Simulation summary

Compound & Space group & System & measured & Method & Result \\
\hline
Bi2TeO6 & Cmce & antimony substituting for tellurium & - & the study of a defect (r2SCAN, against HSE06's band edges, with one trapped carrier's self-interaction removed) & defect's formation energy in mid-gap, under the growth that favours it 0.68 eV \\
SrPbCdO4 & P2/m & - & - & HSE06 hybrid DFT & calculated band gap 2.1 eV \\
Ba16Hf7MoO32 & P4/mmm & - & - & PBE0 & density 7.26 g/cm³; energy above competing phases 0 meV/atom \\
Sc5Si3 & P63/mcm & - & formation enthalpy = -719.1 kJ/mol (solute-solvent drop calorimetry at 1473 K) & r2SCAN+rVV10 & formation energy -0.8 eV per atom \\
SrAg6O4 (121) & Pnna & - & - & r2SCAN meta-GGA & surface energy 0.8 J/m² \\
YBi24Ga7O48 & Cm & - & - & r2SCANh & calculated band gap 3.4 eV \\
CsSnIO6 & P312 & - & - & r2SCAN+rVV10 & net magnetic moment 0.0 μB per atom \\
BaSn2O2(OH)2 & P21/m & - & - & HSE06 hybrid DFT & calculated least direct gap 2.93 eV \\